DFT results

With r2SCAN+D4, we obtain for SbNH3Cl7 in R3 a calculated band gap of 2.45 eV.
With r2SCAN+rVV10 fit to orders, mean field, we obtain for FeCrO3 in R-3 (transition: Curie) a mean-field Curie temperature by the fit to orders of 807 K.
With PBE, we obtain for Rh4Pt2Al7 in R-3m a density of 8.69 g/cm³, an energy above competing phases of -1 meV/atom, a cohesive energy of 5.50 eV/atom and a states at Fermi level of 0.30 per eV per atom.
With HSE06, we obtain for Li4GeO3(O2) in P21 a calculated band gap of 4.48 eV.
Calculations on B3O3F3 in R3 with r2SCAN+D4 yield an energy of formation of -2.73 eV per atom. As measured, B3O3F3 (phase not stated) has a formation enthalpy of -2454 kJ/mol (298.15 K, solution calorimetry).
Calculations on TaRhSn in P-62c with r2SCAN yield a density of 12.73 g/cm³, an energy above competing phases of 251 meV/atom, a cohesive energy of 5.82 eV/atom and a states at Fermi level of 0.56 per eV per atom.
Calculations on YScCu4Si4 in P4/mmm with PBE yield a bulk modulus of 119 GPa.
With vdW-DF-cx, we obtain for BiBr in C2/m a volume of 34.3 Å³ per atom.
With r2SCAN, we obtain for Ca5MgB2N6 in Pmm2 a calculated least direct gap of 0.75 eV.
With r2SCAN, we obtain for wurtzite BeO in P63mc a density of 3.03 g/cm³, an energy above competing phases of -2964 meV/atom and a cohesive energy of 6.30 eV/atom. When it is measured, the density is 3 g/cm³ (fiber) and the cohesive energy is 6.07 eV per atom (atomization enthalpy at 298 K, from measured heats, thermochemical cycle).
With PBE, we obtain for PbHgF6 in R-3 a density of 5.98 g/cm³, an energy above competing phases of -48 meV/atom and a cohesive energy of 2.97 eV/atom.
With r2SCAN, we obtain for Rh2NbIn in Fm-3m a largest atomic moment of 0.40 μB, a magnetisation of 0.20 T, a size of the spin polarisation at Fermi level of 10 % and a lead of parallel spins over the best other order of 5.9 meV per magnetic atom.
Calculations on LiAgO2 in Imm2 with HSE06 yield a calculated least direct gap of 2.31 eV.
Calculations on KFeIrF7 in Imma with r2SCAN yield a spin polarisation of a current along its best direction of 0.0 %, a largest altermagnetic splitting of 0.00 eV, a mean altermagnetic splitting of 0.000 eV and a lead of the best altermagnetic order over the best other of 0.0 meV per magnetic atom.
Calculations on BiSCl in P21/m with r2SCAN+rVV10 yield a net moment of 0.00 μB per atom.
Calculations on Cs2MnO2 in I4/mmm (transition: Néel) with r2SCAN+rVV10 fit to orders, mean field yield a mean-field Néel temperature by the fit to orders of 287 K.
Calculations on TiFeBe4 in Cmmm with r2SCAN yield a largest atomic moment of 2.16 μB, a magnetisation of 0.19 T, a size of the spin polarisation at Fermi level of 6 % and a lead of parallel spins over the best other order of 37 meV per magnetic atom.
With HSE06+D3, we obtain for LiOH·H2O in C2/m a calculated band gap of 6.82 eV.
With r2SCAN, we obtain for RbNiCl3 in Pm-3m a volume of 22.7 Å³ per atom. In experiments on RbNiCl3 (P63/mmc), the volume is 24.74 Å³/atom (diffraction).
With r2SCAN, we obtain for CeIrSn in P-62m a density of 11.41 g/cm³, an energy above competing phases of -110 meV/atom, a cohesive energy of 5.69 eV/atom and a states at Fermi level of 0.80 per eV per atom.
With HSE06, we obtain for wurtz-stannite Li2CdGeS4 a calculated band gap of 3.51 eV. In the lab, it shows a band gap of 3.1 eV.
Calculations on Cs2LiScF6 in Fm-3m with r2SCAN yield a centre of the filled Cs p states of -3.74 eV.
Calculations on TaNb4Si3 in I4/mcm with r2SCAN yield an energy of formation of -0.74 eV per atom.
Calculations on Sr5Sb3 in P4/mmm with a learned potential, on a structure that the potential relaxed and DFT didn't yield a volume by a learned potential, on a structure that it relaxed and DFT didn't of 37.53 Å³ per atom, a formation energy by a learned potential, on a structure that it relaxed and DFT didn't of -1.006 eV per atom and an energy above rivals by a learned potential, on a structure that it relaxed and DFT didn't of 149 meV per atom. In experiments on Sr5Sb3 (Pnma), the volume is 36.32 Å³/atom (130 K, diffraction).